Within PBEsol, Mo2Re [Fmmm] (+1% biaxial strain in the (001) plane) is found to have a longest Mo–neighbour distance in the first coordination sphere of 2.721 Å and a relative change in the (001) interplanar spacing of -0.930 %.

Within PBE+D3(BJ), ZrHfSe₄ [No. 12] (biaxially strained by +1% in the (100) plane) is found to have a frequency of the lowest Γ-point optical mode (negative values denote imaginary frequencies) of 57.30 cm^-1.

Within AM05, CuAu-ordered Ga₂SbAs (pressure: 4 GPa) is found to have a theoretical band gap E_g of 0.20 eV. In the lab, GaAs0.5Sb0.5 (alloy, F-43m) at ambient pressure shows a band gap of 0.81 eV.

Within PET-OMat-S (machine-learned potential), TlKTeCl₆ [No. 119] is found to have an average volume per atom of 31.1 Å³ per atom.

AlInO₃ [No. 194] (cell parameters taken from InGaO₃) was studied in MACE-MPA-0 (machine-learned potential) (remark: without LO-TO splitting), where its top zone-centre optical mode equals 661 cm^-1.

An ultrathin sheet of NbZrHfSe₆ (isotropic in-plane strain of -0.75%) was studied in PBE, where its work function φ equals 5.12 eV.

tetragonal CsO2 [I4/mmm] was studied in LDA, where its average volume per atom equals 20.8 Å³ per atom. Experimentally, CsO2 (I4/mmm) has a volume of 24.55 Å³/atom (diffraction).

Within r²SCAN, MoWS₃O [No. 74] is found to have a theoretical band gap E_g of 0.00 eV.